We ran DFT (PBE) on Al5Cu2 (P6_3/mmc, No. 194) and found that its volume is 15.2 Å³/atom. When AlCu7 (R-3m, No. 166) (ε_biax = -2.4% in the (11-20) plane, all other strains zero) is calculated with DFT (PBEsol), the density of states within about 0.2 eV of the Fermi level is 0.290 states/eV per atom, the energy relative to the unstrained cell is 16.79 meV/atom and the mean in-plane stress, positive in tension is -9.613 GPa. When a 2D sheet of MoWTe4 (in-plane εxx = εyy = +2.4%) is calculated with DFT (PBE), the lowest optical phonon at the zone centre (negative if imaginary) is 68.27 cm⁻¹. When GaIn3Se3S (P3m1, No. 156) (ε_biax = +2% in the (0001) plane, all other strains zero) is calculated with rVV10, the energy relative to the unstrained cell is 5.839 meV/atom and the mean in-plane stress, positive in tension is 1.574 GPa. We ran PET-OMat-S (machine-learned potential) on Ni4HfCaSi4 (C2/m, No. 12) (+2% strain along [100], no Poisson relaxation) and found that its energy relative to the unstrained cell is 4.063 meV/atom and its uniaxial stress, positive in tension is 4.442 GPa. When Fe2BiRuO6 (R3, No. 146) (under an applied pressure of 3 GPa) is calculated with DFT (PBEsol), the density of states within about 0.2 eV of the Fermi level is 0.549 states/eV per atom, the spin polarisation near the Fermi level is -83.96 % and the largest spin moment on one atom is 3.591 μB. We ran SevenNet-0 (machine-learned potential) on NbTiPb2O6 (P4/mmm, No. 123) and found that its lowest optical phonon at the zone centre (negative if imaginary) is -60.64 cm⁻¹. When TaTiHf2N4 (P2/m, No. 10) is calculated with DFT (PBE), the calculated band gap is 0.00 eV. We ran DFT (PBE) on wurtzite SiGe (uniaxially strained by -2% along [1-100]) (remark: without LO-TO splitting) and found that its highest zone-center phonon frequency is 404 cm-1. When Si0.5Ge0.5 (diamond-type random alloy, Fd-3m) is measured, the highest zone-centre phonon is 490 cm⁻¹ (film, 300 K, Raman scattering). When EuIn2Si2 (P4mm) (+2.4% uniaxial strain along [001]) is calculated with WC (remark: doubtful), the density of states within about 0.2 eV of the Fermi level is 0.360 states/eV per atom and the spin polarisation near the Fermi level is 43.41 %. When orthorhombic CaCl2 (Pnnm) is calculated with LAK, the calculated band gap is 6.15 eV. As measured, it has a band gap of 10.5 eV (single crystal, XPS and quantum yield). We ran GFN1-xTB (tight binding) on zinc-blende GaAs (F-43m) (-1.5% biaxial strain in the (001) plane) and found that its energy relative to the unstrained cell is 2.902 meV/atom and its mean in-plane stress, positive in tension is -1.324 GPa. When GaBP2 (P3m1, No. 156) is calculated with SevenNet-0 (machine-learned potential), the volume is 15.6 Å³/atom. We ran PET-OMat-S+D3(BJ) (machine-learned potential) on Sr3AsCl3 (Pm-3m) and found that its shear modulus (Hill average) is 22.57 GPa, its Young's modulus (Hill average) is 55.76 GPa, its elastic constant C11 is 89.12 GPa, its elastic constant C12 is 8.09 GPa, its elastic constant C44 is 14.93 GPa and its Poisson's ratio (Hill average) is 0.235. We ran MS2 on In2PSb (P4/mmm) and found that its density of states within about 0.2 eV of the Fermi level is 0.572 states/eV per atom and its mean Fermi velocity is 7.287 10⁵ m/s. When Rh6ScC2Se2 (Pm, No. 6) (ε_biax = +3% in the (010) plane, all other strains zero) is calculated with DFT (PBEsol), the mean distance to the nearest neighbour is 2.141 Å, the shortest distance from Sc to its first shell of neighbours is 2.488 Å and the longest distance from Sc to its first shell of neighbours is 2.531 Å. We ran HSE06@PBE on In3AlO6 (R3, No. 146) and found that its calculated smallest direct gap is 3.148 eV. When MgAg2Sc (Fm-3m, No. 225) is calculated with DFT (PBE), the density of states within about 0.2 eV of the Fermi level is 0.731 states/eV per atom and the mean Fermi velocity is 4.869 10⁵ m/s. When Ni3GeSi (Cmcm, No. 63) (+3% shear, axes [001] and [100]) is calculated with PET-OMat-S (machine-learned potential), the energy relative to the unstrained cell is 3.556 meV/atom and the shear stress is 2.976 GPa. When TaZr2C (P6_3/mmc, No. 194) is calculated with DFT (LDA) (remark: doubtful: it includes the strain energy of another functional's geometry), the formation energy is -0.31 eV/atom. When Ir3Nb (Pm-3m, No. 221) is calculated with DFT (LDA), the density of states within about 0.2 eV of the Fermi level is 0.385 states/eV per atom and the mean Fermi velocity is 6.287 10⁵ m/s. We ran PET-OMAD-S (machine-learned potential) on Zr2HfSiO8 (I-4, No. 82) and found that its volume is 10.5 Å³/atom. When As4S4TeSe (Imm2, No. 44) (+3% strain along [100], no Poisson relaxation) is calculated with r2SCAN+D3(BJ), the mean distance to the nearest neighbour is 2.339 Å, the shortest distance from As to its first shell of neighbours is 2.265 Å and the longest distance from As to its first shell of neighbours is 2.511 Å. We ran LDA+U on Cd2MgWO6 (I4/m) and found that its hole mass (harmonic mean over directions) is 2.713 m_e.